When LiSbTi2S6 (space group R3) (+0.75% uniaxial strain along [0001]) is calculated with DFT-PBEsol, the theoretical minimum direct band gap is 0.721 eV.
When ScGeSe2I (space group I-4m2) is calculated with RPBE+SOC, the theoretical minimum direct band gap is 0.958 eV.
When ordered GeS$_{0.5}$Te$_{0.5}$ (space group Cm, monoclinic) ((100) biaxial strain, ε = -1.5%) is calculated with GW (G0W0@PBE), the theoretical minimum direct band gap is 0.470 eV.
When SiO2 (space group P6222) (-2% biaxial strain in the (0001) plane) is calculated with HSE06@PBE, the theoretical minimum direct band gap is 7.551 eV. Experiment gives unstrained SiO2 (P42/mnm) an optical gap of 8.75 eV (single crystal, 290 K, optical absorption threshold).
We ran HSE06+D3(BJ) on LiBiCl6 (space group R-3) (+1% uniaxial strain along [0001]) and found that its theoretical minimum direct band gap is 1.806 eV.
When a sheet of ZnSnBr6 (+4% biaxial strain in its plane) is calculated with DFT-HSE06, the theoretical minimum direct band gap is 3.172 eV.
We ran DFT-PBEsol on an isolated sheet of BiSbS$_{3}$ (at the lattice parameters of BiSbSe$_{3}$) and found that its theoretical minimum direct band gap is 1.104 eV.
We ran PBE0 on Cd2SeTe (space group P3m1) and found that its theoretical minimum direct band gap is 1.484 eV.
We ran DFT-PBEsol on ordered Sn$_{0.2}$Ge$_{0.4}$Si$_{0.4}$ (space group Cm, monoclinic) ((001) biaxial strain, ε = +0.5%) and found that its theoretical minimum direct band gap is 0.475 eV.
We ran PBE+D3 on alpha-beryllium monoxide and found that its theoretical minimum direct band gap is 7.501 eV. When it is measured, the band gap is 10.6 eV.
When YAgS$_{2}$ (space group R$\bar{3}$m, rhombohedral) is calculated with HSE06@PBE, the theoretical minimum direct band gap is 3.527 eV.
We ran DFT-PBE on an isolated sheet of dibismuth triselenide (Bi$_{2}$Se$_{3}$) and found that its theoretical minimum direct band gap is 1.275 eV.
When lead zirconate titanate 50/50 (Pb$_{2}$ZrTiO$_{6}$) (space group P4mm, tetragonal) is calculated with GW (G0W0@PBEsol), the theoretical minimum direct band gap is 3.667 eV.
We ran GFN1-xTB (tight binding) on rutile TiO2 (space group P42/mnm) (+3% shear strain between [001] and [100]) and found that its theoretical minimum direct band gap is 1.474 eV. As measured, unstrained TiO2 (rutile, P42/mnm) has a smallest direct gap of 3.2 eV.
We ran HSEsol on ordered Sc$_{0.5}$In$_{0.5}$N (space group P4/mmm, tetragonal) (uniaxially strained by +1% along [001]) and found that its theoretical minimum direct band gap is 2.171 eV.
We ran HSE06@PBE on Zr3Sn3N8 (space group R-3m) and found that its theoretical minimum direct band gap is 2.969 eV.
We ran DFT-PBEsol on SnZnO2 (space group R3m) and found that its theoretical minimum direct band gap is 0.775 eV.
We ran GW (G0W0@PBEsol) on cubic BaZrO3 (space group Pm-3m) (+2.25% uniaxial strain along [001], other dimensions held) and found that its theoretical minimum direct band gap is 4.900 eV. In experiments on unstrained BaZrO3 (cubic perovskite, Pm-3m), the smallest direct gap is 4.86 eV (UV-visible transmittance).
We ran HSE06@PBE on ordered RuGe$_{0.25}$Si$_{0.75}$ (space group R3, rhombohedral) ((0001) biaxial strain, ε = +2%) (remark: doubtful: the step to a band edge, which was taken from another method's bands, may not hold here) and found that its theoretical minimum direct band gap is 0.347 eV.
When SnGeO4 (space group Cmmm) (+1.8% shear strain between [001] and [010]) is calculated with GW (G0W0@PBE), the theoretical minimum direct band gap is 2.640 eV.
We ran GW (G0W0@LDA) on ordered Ga$_{0.5}$Al$_{0.5}$N (space group P3m1, trigonal) and found that its theoretical minimum direct band gap is 4.373 eV.
We ran DFT-HSE06 on Hf3Si3N8 (space group P-6) and found that its theoretical minimum direct band gap is 3.451 eV.
When Sr2Ca2As2O (space group Cmm2) (-1% biaxial strain in the (100) plane) is calculated with DFT-r2SCAN, the theoretical minimum direct band gap is 1.694 eV.
When an isolated sheet of CdGeBr$_{6}$ is calculated with DFT (LDA), the theoretical minimum direct band gap is 1.412 eV.